r²SCAN run on Co2PtNiN (cobalt platinum nickel nitride) in P4/mmm, 10 GPa finished: volume = 10 Å³/atom
r²SCAN run on black orthorhombic CsI3Pb, biaxially strained by -0.75% in the (001) plane finished: volume = 46 Å³/atom; vs measured: unstrained CsI3Pb (Pnma): volume = 44.51 Å³/atom (295 K, diffraction)
PBEsol run on Fe4MnPd2Ni in P4/mmm finished: volume = 12 Å³/atom
LAK run on Hg4SrAs2 (mercury strontium arsenide) in R-3m finished: volume = 28 Å³/atom
WC run on WGaI6 (tungsten gallium iodide) in F-43m finished: volume = 39 Å³/atom
LDA run on TiCoGe (titanium cobalt germanide) in P63/mmc finished: volume = 13 Å³/atom
PBEsol run on intermetallic PtAg in Pmmn finished: volume = 16 Å³/atom
HSE06 run on AgGdOTe in P4/nmm finished: volume = 21 Å³/atom